{"compound": "ZnMg3O4", "space_group": "Cmmm", "system": "at p = 4 GPa", "method": "r2SCAN", "volume per atom [Å³/atom]": 9.2}
{"compound": "Bi2Cd4O", "space_group": "I4/mmm", "method": "LDA", "remark": "without LO-TO splitting", "maximum zone-center phonon frequency (no LO-TO splitting) [1/cm]": 281}
{"compound": "TaHf3C4", "space_group": "P4/mmm", "method": "PBEsol", "bulk modulus K [GPa]": 272}
{"compound": "CdZn2BeSeTe3", "space_group": "Pm", "method": "HSE06", "calculated direct band gap [eV]": 1.755}
{"compound": "SiCl3", "space_group": "R-3", "system": "at 4 GPa", "method": "rVV10", "remark": "without LO-TO splitting", "maximum zone-center phonon frequency (no LO-TO splitting) [1/cm]": 620}
{"compound": "IrNbGe", "space_group": "P-6m2", "method": "HSE06", "calculated band-gap energy [eV]": 0.00}
{"compound": "Y2ScInN4", "space_group": "Cmmm", "method": "mBJ", "conduction-band effective mass [m₀]": 0.40}
{"compound": "Cd2CaCs2Se4", "space_group": "C2/m", "method": "r2SCAN", "lowest zone-center optical phonon frequency (negative if imaginary) [1/cm]": 41.49, "average ε∞": 4.685, "static refractive index n(0) averaged over directions": 2.164}
{"compound": "K2CaTa2O7", "space_group": "I4/mmm", "method": "LDA", "remark": "doubtful: it includes the strain energy of another functional's geometry", "heat of formation [eV atom⁻¹]": -3.08}
{"compound": "SnCdMgS3", "space_group": "P3m1", "system": "-0.5% (11-20) biaxial strain", "method": "HSE06", "a-axis length [angstrom]": 3.871, "length of lattice vector c [angstrom]": 9.556, "mass per unit volume [g/cm^3]": 4.687, "average nearest-neighbour interatomic distance [angstrom]": 2.699, "shortest center-to-vertex distance in the Mg coordination polyhedron [angstrom]": 2.632, "longest Mg–X distance (X = first-shell neighbor) [angstrom]": 2.667}
{"compound": "Cu4Fe2SiGeS8", "space_group": "Pm", "method": "AM05", "calculated band-gap energy [eV]": 0.00}
{"compound": "HfNi6Al", "space_group": "P-6m2", "method": "MACE-MPA-0 (machine-learned potential)", "remark": "without LO-TO splitting", "maximum zone-center phonon frequency (no LO-TO splitting) [1/cm]": 267}
{"compound": "Zn2HgPbS4", "space_group": "R3m", "method": "PBEsol", "heat of formation [eV atom⁻¹]": -0.48}
{"compound": "W2AlTa", "space_group": "Fm-3m", "method": "rMS-RPBEl", "heat of formation [eV atom⁻¹]": 0.13}
{"compound": "Ba2BO3Br", "space_group": "P-3m1", "method": "MACE-MPA-0 (machine-learned potential)", "volume per atom [Å³/atom]": 21.7}
{"compound": "Lu2YF3Br6", "space_group": "C2/m", "method": "PET-OMAD-S+D3(BJ) (machine-learned potential)", "volume per atom [Å³/atom]": 26.0}
{"compound": "PbRhTiLi", "space_group": "F-43m", "system": "at p = 10 GPa", "method": "DD-r2SCANH", "calculated band-gap energy [eV]": 1.51}
{"compound": "Zn2Hg4STe5", "space_group": "P3m1", "method": "PBEsol", "bulk modulus K [GPa]": 46}
{"compound": "Ga3AlN2As2", "space_group": "P3m1", "method": "HSE06", "heat of formation [eV atom⁻¹]": -0.17}
{"compound": "rock-salt CaO", "space_group": "Fm-3m", "system": "-3% biaxial strain in the (111) plane, other dimensions held", "method": "HSE06", "calculated band-gap energy [eV]": 5.20, "experiment": "unstrained CaO (Fm-3m): band gap 7.0 eV"}
{"compound": "BiGa2Rh4V4Sb", "space_group": "I-4", "method": "r2SCAN+rVV10", "calculated direct band gap [eV]": 0.454}
{"compound": "Sn2Ge2STe3", "space_group": "R3m", "method": "PET-OMat-S (machine-learned potential)", "Hill shear modulus [GPa]": 16.06, "VRH Young's modulus [GPa]": 40.81, "C11 [GPa]": 64.24, "C12 [GPa]": 21.02, "C13 [GPa]": 20.76, "C33 [GPa]": 30.80}
{"compound": "La2AsTe", "space_group": "P4/mmm", "method": "PET-OMat-S (machine-learned potential)", "heat of formation [eV atom⁻¹]": -1.58}
{"compound": "In2S2Se", "space_group": "Cc", "method": "HISS+SOC", "conduction-band effective mass [m₀]": 0.23}
{"compound": "BeS (beryllium monosulfide)", "space_group": "P4_2/mnm", "system": "+4.5% (001) biaxial strain", "method": "PBEsol", "remark": "without LO-TO splitting", "maximum zone-center phonon frequency (no LO-TO splitting) [1/cm]": 595}
{"compound": "PdPbBr6", "space_group": "R-3m", "method": "HSE06", "calculated band-gap energy [eV]": 0.92}
{"compound": "CuPS", "space_group": "Pnma", "method": "vdW-DF3-opt2", "remark": "doubtful: it includes the strain energy of another functional's geometry", "heat of formation [eV atom⁻¹]": -0.29}
{"compound": "Nb4Cu3", "space_group": "P6/mmm", "method": "r2SCAN", "volume per atom [Å³/atom]": 15.2}
{"compound": "GaTeI", "space_group": "P-1", "method": "rVV10", "volume per atom [Å³/atom]": 35.6}
{"compound": "CdBr3", "space_group": "C2", "method": "HSE06", "calculated direct band gap [eV]": 3.679}
{"compound": "WCu3As2", "space_group": "P-4m2", "method": "PBEsol", "lowest zone-center optical phonon frequency (negative if imaginary) [1/cm]": 71.13}
{"compound": "CdCa2SeO6", "space_group": "R3", "system": "constrained to the Ca2CdTeO6 lattice", "method": "r2SCAN", "total (electronic + ionic) dielectric constant": 17.7}